DFT results

| compound | space group | system | functional | remark | result | observed |
|---|---|---|---|---|---|---|
| VTeSe | P2/m | - | HSEsol | - | net magnetization 0.41 μ_B/atom | - |
| BaAgGa3 | I-4m2 | - | HSE06 | - | calculated bandgap 0.00 eV | - |
| InGaAl2P4 | Cm | - | PBE0 | - | calculated bandgap 2.90 eV | - |
| CaAg5Si | P4/mmm | - | GGA-PBEsol | without LO-TO splitting | highest optical phonon frequency at Γ 273 cm⁻¹ | - |
| CaLa2Zn | P4/mmm | -0.8% biaxial strain in the (100) plane | PBEsol+D3(BJ) | - | atomic volume 28.5 Å³/atom | - |
| HfTeCl2 | R3m | - | PET-MAD-S 1.6 (machine-learned potential) | - | ΔHf -1.06 eV/atom | - |
| ZnInZr₆ | No. 200 | - | r²SCAN | - | density 7.001 g/cm^3; average nearest-neighbor distance 2.836 Å; unit cell dimension a 5.567 Å; average distance from the Zn site to its 12 nearest neighbors 3.103 Å | - |
| TiMo₂Si₃ | No. 38 | -1.5% uniaxial strain along [010] | r²SCAN | - | electronic DOS in a window of about ±0.2 eV centered on the Fermi energy 0.134 states/eV per atom; energy relative to the unstrained structure 3.188 meV per atom; tension-positive uniaxial stress -4.910 GPa | - |
| Sn₂Fe₃Nb₂ | No. 160 | on the lattice of Nb2Ru3Sn2 | GGA-PBEsol | without LO-TO splitting | highest optical phonon frequency at Γ 241 cm⁻¹ | - |
| DyCa₂S₃ | No. 164 | - | PBEsol+SOC | - | net magnetization 0.73 μ_B/atom | - |
| MoSi2-type AlAu₂ | - | +0.5% biaxial strain in the (001) plane | SOGGA | without LO-TO splitting | highest optical phonon frequency at Γ 206 cm⁻¹ | - |
| SnBaNaK | No. 216 | - | PET-OMat-S (machine-learned potential) | - | lowest q = 0 optical phonon frequency ν_opt (minus sign if imaginary) 78.54 cm⁻¹ | - |
| beta-BeO | - | +1.2% biaxial strain in the (100) plane | RS-DDH | - | calculated Eg (direct) 10.42 eV | unstrained BeO (wurtzite, P63mc): band gap 10.6 eV |
| AgPdLu₂ | No. 123 | +1% uniaxial strain along [110] | PBEsol+DMFT | - | largest local d moment surviving at long times in the paramagnet 0.025 Bohr magnetons; largest instantaneous d-shell moment m_inst 0.763 Bohr magnetons; mass enhancement m*/m 1.004 | - |
| Sn₄SiGe₅ | No. 44 | -3% biaxial strain in the (010) plane | LDA | - | electronic DOS in a window of about ±0.2 eV centered on the Fermi energy 0.107 states/eV per atom; energy relative to the unstrained structure 15.62 meV per atom; direction-averaged in-plane stress σip (positive for tension) -3.111 GPa | - |
| Mn₃Ta₂Ti | No. 123 | - | r²SCAN | - | lowest q = 0 optical phonon frequency ν_opt (minus sign if imaginary) 83.44 cm⁻¹ | - |